{"formula": "Pb7Se6Te", "sg": "R3m", "xc": "GGA-PBEsol", "orientationally averaged effective hole mass (harmonic average) [mₑ]": 0.563}
{"formula": "Mg2In6N", "sg": "Fm-3m", "xc": "GGA-PBEsol", "lowest zone-centre optic mode frequency (negative when imaginary) [cm^-1]": 27.06}
{"formula": "CaCePd2As2", "sg": "Pmma", "xc": "r²SCAN", "remark": "doubtful: it includes the strain energy of another functional's geometry", "heat of formation [eV/atom]": -1.20}
{"formula": "CuAgNi2Al2", "sg": "Amm2", "xc": "MACE-MPA-0 (machine-learned potential)", "remark": "doubtful: it relaxed to a cell whose proportions differ from the given one's by over 8%", "lowest zone-centre optic mode frequency (negative when imaginary) [cm^-1]": 54.42}
{"formula": "Ag2CdSiS3Te", "sg": "Pc", "xc": "r²SCAN", "electron effective mass [mₑ]": 0.22}
{"formula": "TaIr", "sg": "P4/nmm", "xc": "RPA@r2SCAN", "heat of formation [eV/atom]": -0.39}
{"formula": "CBrAs", "sg": "R3m", "case": "biaxially strained by -1.5% in the (0001) plane", "xc": "LDA", "calculated minimum vertical band gap [eV]": 2.304}
{"formula": "MgAu2CoC", "sg": "P4/mmm", "case": "on the lattice of MgRh2CoC", "xc": "rev-vdW-DF2", "calculated band gap [eV]": 0.00}
{"formula": "Ga3AlN2As2", "sg": "Pm", "case": "keeping the Ga3AlN2P2 lattice", "xc": "GGA-PBEsol", "N(E) within ~0.2 eV of EF [states/eV per atom]": 0.055}
{"formula": "Fe4CoNi2", "sg": "Fmm2", "case": "biaxially strained by +3% in the (001) plane", "xc": "GGA-PBEsol", "calculated band gap [eV]": 0.00}
{"formula": "VW4Ge3", "sg": "I4/mcm", "case": "-1.5% biaxial strain in the (001) plane", "xc": "SevenNet-0 (machine-learned potential)", "E_strained − E_unstrained [meV per atom]": 6.232, "mean in-plane stress σ∥ (positive = tensile) [GPa]": -4.409}
{"formula": "1T-PdSe2", "case": "under uniaxial strain of -1.2% in the [0001] direction", "experiment": "unstrained PdSe2 (layered pentagonal, Pbca): band gap 0.5 eV (optical transmission and reflection)", "xc": "HSE06", "calculated band gap [eV]": 0.00}
{"formula": "Ti2GaN MAX phase", "xc": "HSE06", "volume [Å³ per atom]": 12.8}
{"formula": "C4H8N10O8", "sg": "P-1", "case": "P = 2 GPa", "xc": "SOGGA", "remark": "doubtful", "electron effective mass [mₑ]": 4.51}
{"formula": "InAl3S4", "sg": "P63mc", "case": "biaxially strained by +3% in the (0001) plane", "xc": "rev-vdW-DF2", "volume [Å³ per atom]": 23.8}
{"formula": "Li3LaAs2", "sg": "P-3m1", "xc": "r²SCAN", "volume [Å³ per atom]": 19.3}